Calculated properties

| Compound | Symmetry | Method | Remark | Result | experiment |
|---|---|---|---|---|---|
| orthorhombic WTiO4 | Cmmm, #65 | DFT-PBE | doubtful: it includes the strain energy of another functional's geometry | formation energy -2.4 eV per atom | - |
| rutile ZnF2 | - | DFT-PBEsol | - | elastic constant C33 198.1 GPa; elastic constant C44 34.67 GPa; Poisson's ratio (Hill average) 0.354; longitudinal speed of sound in a polycrystal 5.664 km/s; transverse speed of sound in a polycrystal 2.695 km/s; elastic Debye temperature 398.6 K | C33 = 192.2 GPa, C44 = 39.5 GPa, Poisson's ratio = 0.334 (rutile, 296 K, Hill average from single-crystal elastic constants, ultrasonic pulse), longitudinal speed of sound = 5.643 km/s (rutile, 296 K, isotropic Hill average from single-crystal elastic constants, ultrasonic pulse), transverse speed of sound = 2.82 km/s (rutile, 296 K, isotropic Hill average from single-crystal elastic constants, ultrasonic pulse), Debye temperature = 416.9 K (rutile, 298 K, from elastic constants, Hill average of single-crystal constants) |